Computed values

1. CaNiO2 [Pmmn], at 2 GPa: OFR2 maximum spin magnetic moment on a single atom 1.569 Bohr magnetons
2. lanthanum orthoferrite [R-3c, No. 167], up-up-down-down spin configuration: PBEsol+U maximum spin magnetic moment on a single atom 3.865 Bohr magnetons; vs expt.: LaFeO3 (Pnma): ordered moment 4.65 μB (for Fe, 43 K, neutron powder diffraction)
3. RbCrSe₂ [R-3m, No. 166], parallel magnetic moments: DFT-PBEsol maximum spin magnetic moment on a single atom 2.998 Bohr magnetons
4. manganese(II) telluride [P4₂/mnm, No. 136]: TASK (remark: not the ground state) maximum spin magnetic moment on a single atom 4.571 Bohr magnetons; vs expt.: MnTe (NiAs type, P63/mmc): ordered moment 5 μB (for Mn)
5. Na₃Mn₂BiO₆ [C2/m, No. 12], P = 15 GPa: DFT-PBEsol maximum spin magnetic moment on a single atom 3.388 Bohr magnetons
6. ZnCrO₂ [Cmmm, No. 65]: DFT-r2SCAN maximum spin magnetic moment on a single atom 3.583 Bohr magnetons
7. MnCo₂B₄ [Immm, No. 71], 90° spin-spiral state: DFT-HSE06 maximum spin magnetic moment on a single atom 2.790 Bohr magnetons
8. Na₂TlFeO₄ [P2/m, No. 10]: DFT-r2SCAN maximum spin magnetic moment on a single atom 4.098 Bohr magnetons
9. CoPtF₆ [R-3, No. 148]: DFT-r2SCAN maximum spin magnetic moment on a single atom 2.749 Bohr magnetons
10. monoclinic nickel(II) tungstate, +4.5% [010] uniaxial strain, lateral dimensions fixed: DFT-r2SCAN maximum spin magnetic moment on a single atom 1.686 Bohr magnetons, ΔE vs. the undeformed cell 15.90 meV/atom, uniaxial stress σ (positive in tension) 10.53 GPa; vs expt.: NiWO4 (P2/c): ordered moment 2.25 μB (for Ni, by neutron diffraction, on a single crystal)
11. CsRb₂MnO₄ [I-42m, No. 121], P = 1.5 GPa: rMS-RPBEl maximum spin magnetic moment on a single atom 1.629 Bohr magnetons
12. manganese(II) pyroarsenate [C2/m, No. 12], AFM stacking of FM (001) layers: DFT-r2SCAN maximum spin magnetic moment on a single atom 4.556 Bohr magnetons, total energy relative to the ferromagnetically initialized calculation -7.14 meV per Mn atom
13. PbSb2O6-type manganese antimonate: WC maximum spin magnetic moment on a single atom 4.256 Bohr magnetons; vs expt.: MnSb2O6 (P321): ordered moment 4.6 μB (for Mn, at 2.6 K, by neutron diffraction, on a powder)
14. PrSCl [P4/nmm, No. 129]: PBEsol+SOC maximum spin magnetic moment on a single atom 1.877 Bohr magnetons, maximum absolute m_orb over all atomic sites 1.813 Bohr magnetons
15. BiGa₂FeO₆ [R3, No. 146]: TASK (remark: not the ground state) maximum spin magnetic moment on a single atom 4.219 Bohr magnetons
16. V₃Te₂Se₂ [C2/m, No. 12], ferromagnetic configuration: DFT-HSE06 maximum spin magnetic moment on a single atom 2.033 Bohr magnetons